First-principles data

AsI3 [R-3]; revPBE+D3 (remark: it relaxed far from the starting structure); ΔE_f: -0.17 eV atom⁻¹ [experiment: formation enthalpy -58.2 kJ/mol (D0_5, trigonal, 298 K)]
Ca(OH)2 [P-3m1]; BLYP (remark: the highest of several in any direction); Γ-point LO phonon wavenumber: 3700 cm⁻¹
K3Nb2AsSe11 [Cc]; hybrid DFT (HSE06); a: 15.123 Å; lattice constant b: 13.390 Å; unit cell dimension c: 10.074 Å; β angle: 99.36 degrees
GdIn3 [Pm-3m]; BEEF-vdW (remark: in its own antiferromagnetic order); magnetic moment per atom: 0.00 μB per atom
L21 Ni2TiIn; DFT (PBE); a: 6.127 Å [experiment: a = 6.099 Å (Cu2MnAl type)]
brucite Mg(OH)2 [P-3m1]; vdW-DF-cx; a: 3.164 Å; unit cell dimension c: 4.638 Å [experiment: a = 3.147, c = 4.769 Å (brucite)]
TlBiS2 [R-3m]; DFT (r2SCAN); volume per atom: 27.3 Å³ per atom [experiment: volume 26.59 Å³/atom (295 K, diffraction)]
ZrIrSn [P-62c]; hybrid DFT (HSE06); a: 7.326 Å; unit cell dimension c: 7.349 Å [experiment: a = 7.321, c = 7.322 Å (single crystal, single-crystal X-ray diffraction)]
Y5Pb3 [P63/mcm]; r2SCAN0; volume per atom: 29.2 Å³ per atom
α-MnMoO4 [C2/m]; rev-vdW-DF2; a: 10.452 Å; lattice constant b: 9.455 Å; unit cell dimension c: 7.136 Å; β angle: 107.00 degrees [experiment: a = 10.469, b = 9.516, c = 7.143 Å (single crystal, single-crystal X-ray diffraction, on the paper's own axes)]
LiH [Fm-3m]; DFT (PBE); bulk modulus: 36 GPa [experiment: bulk modulus 35.3 GPa (polycrystal, 298 K, isothermal, 6Li isotope, Born-Mayer fit, static compression)]
alpha-Li2IrO3 [C2/m]; PET-OMat, harmonic, on a structure that the potential relaxed and DFT didn't (remark: without LO-TO splitting); top zone-centre optical mode: 572 cm⁻¹ [experiment: highest zone-centre phonon 640 cm⁻¹ (powder, micro-Raman)]